First-principles data

With PBE, we obtain for a neutral tin-on-sulfur antisite defect (Sn_{S}) in shandite-type Ni₃Sn₂S₂ [#166] (relative to the pure elements, supercell of 28 atoms) a ΔEf of 1.62 eV.
Calculations on a neutral As vacancy (next to 3 Al and 1 In) in In4Al3P5As2 [Cm] (42-atom cell) with PBEsol yield a mean outward relaxation of the nearest neighbours around the defect of -0.276 Å and a max. displacement of host atoms of 0.717 Å.
With optB88-vdW, we obtain for the CaC2-type LaC₂(110) surface (16.5 Å slab) a work function φ of 2.40 eV.
Calculations on the MoSi2-type FeAl₂(100) surface (4.5 Å slab) with PBEsol (remark: doubtful) yield a mean nearest-neighbour distance of 2.485 Å, a vertical distance between the film's topmost and bottommost nuclei of 2.985 Å and a shortest interatomic distance d_min of 2.405 Å.
With PBE, we obtain for the anatase HfO₂(001) surface (10.6 Å slab) an IP of 5.91 eV.
With PBE+D3(BJ), we obtain for HfTiS₂Se₂ [#6] a lattice constant a of 5.845 Å, a unit-cell parameter b of 3.547 Å, a c lattice constant of 6.142 Å, a density ρ of 5.848 g/cm3, a mean nearest-neighbour distance of 2.491 Å and a conventional unit cell angle β of 90.68 deg.
Calculations on Sr₂HfTiO₆ [#127] with PBEsol yield a density ρ of 6.562 g/cm3, a mean nearest-neighbour distance of 2.108 Å, a lattice constant a of 5.602 Å, a c lattice constant of 8.026 Å and a mean interatomic distance between titanium and its 6 nearest neighbouring atoms of 1.969 Å.
Calculations on the MoAlB MAB phase(001) surface [#63] (6.2 Å slab) with PBEsol yield a density of states within about 0.2 eV of the Fermi energy of 0.682 states/eV per atom.
With MACE-MPA-0 (machine-learned potential), we obtain for MnZn [#221] an atomic volume of 13.7 Å³ per atom. As measured, MnZn (Pm-3m) has a volume of 14.47 Å³/atom (diffraction).
With PBE, we obtain for Rb₂PdHgI₆ [#139] an E_f of -0.86 eV atom⁻¹.
With PET-OMat-S (machine-learned potential), we obtain for a neutral copper-on-nickel antisite defect (Cu_{Ni}) in Ni₂CuAl₃ [#65] (relative to the pure elements, supercell of 24 atoms) a ΔEf of 0.91 eV.
Calculations on CoNi₂Si₆ [#139] with PBE yield an atomic volume of 13.1 Å³ per atom.
Calculations on the FeCo₂Ni₃(110) surface [#99] (3.5 Å slab) with r²SCAN yield a density of states within about 0.2 eV of the Fermi energy of 0.960 states/eV per atom, a spin polarization ratio near the Fermi energy of -69.32 % and a highest spin moment of any atom of 3.173 μ_B.
Calculations on a freestanding sheet of Mg₂SnBr₆ [#12] (2-layer) with PBE+D3(BJ) yield a cleaving energy of 0.19 J/m2.
Calculations on a neutral tin interstitial (Snᵢ) in ordered Si₀.₅Sn₀.₅ [#156] (36-atom supercell) with LDA yield a calculated E_LUMO − E_HOMO of 0.000 eV.
With PBE+D3, we obtain for Ba₂Sr₃CdO₆ [#25] an E_f of -2.65 eV atom⁻¹.
Calculations on the Nb₂CN(112̄0) surface [#156] (6.5 Å slab) with PBE yield a density of states within about 0.2 eV of the Fermi energy of 0.555 states/eV per atom.
Calculations on a neutral P-on-Ru antisite in ZrRuP [P31m] (27-atom cell) with PBEsol yield a density of states within about 0.4 eV of the Fermi energy of 0.488 states/eV per atom.
With PBEsol, we obtain for Li4Sc2BiSbS8 [P-1] a CBM effective mass of 0.83 mₑ.
Calculations on a neutral boron-on-phosphorus antisite defect (B_{P}) in cristobalite-type BPO₄ (30-atom supercell) with r²SCAN yield a calculated largest Eg near the Fermi energy of 6.565 eV and a calculated E_LUMO − E_HOMO of 1.479 eV.
With PBE+D3(BJ), we obtain for a freestanding sheet of BiSbSeTe₂ [#11] (1-layer) a CBM effective mass of 0.10 mₑ.
With PBE+D3(BJ), we obtain for the neutral sulfur vacancy (V_{S}) (site 1 of 4) in Mo₃ReS₈ [#25] (relative to the pure elements, supercell of 24 atoms) a ΔEf of 3.23 eV.
With LDA, we obtain for the AgIn(112̄0) surface [#156] (7.8 Å slab) a work function φ of 4.23 eV.
Calculations on a sheet of GaS [R-3m] (1 layer) with r²SCAN yield an electron affinity (EA) of 3.49 eV.
Calculations on the ordered Hf₀.₅Ti₀.₅O₂(010) surface [#11] (5.8 Å slab) with HSE06 yield an IP of 8.68 eV.
Calculations on the (110) surface of HfZrN2 [P4/mmm] (11.4 Å film) with PBE yield a surface energy per unit area of 1.40 J/m2.
With LDA, we obtain for the B1 CaO(110) surface (13.3 Å slab) an electron affinity (EA) of 1.57 eV. Experiment gives CaO (Fm-3m) an electron affinity of 0.8 eV (approximate).
Calculations on InGa₂Al₂As₅ [#160] with PBEsol yield a lattice constant a of 4.075 Å and a c lattice constant of 49.99 Å.
Calculations on the neutral hafnium vacancy (V_{Hf}) in ordered Hf₀.₅Zr₀.₅O₂ [#115] (relative to the pure elements, supercell of 24 atoms) with LDA (remark: doubtful: it includes the strain energy of another functional's geometry) yield a ΔEf of 17.70 eV.
With WC, we obtain for gold-site platinum (Pt_{Au}) (next to 4 Ag and 8 Cu) in Au₂Ag₃Cu₃ [#99] (1 out of 8) a density of states within about 0.4 eV of the Fermi energy of 0.258 states/eV per atom.
Calculations on the ZrTaC₂(101̄0) surface [#166] (4.7 Å slab) with MACE-MPA-0 (machine-learned potential) yield a surface energy per unit area of 3.46 J/m2.
With r²SCAN, we obtain for the neutral gallium vacancy (V_{Ga}) in a sheet of ordered In₀.₅Ga₀.₅Se (relative to the pure elements, supercell of 48 atoms) a ΔEf of 2.59 eV.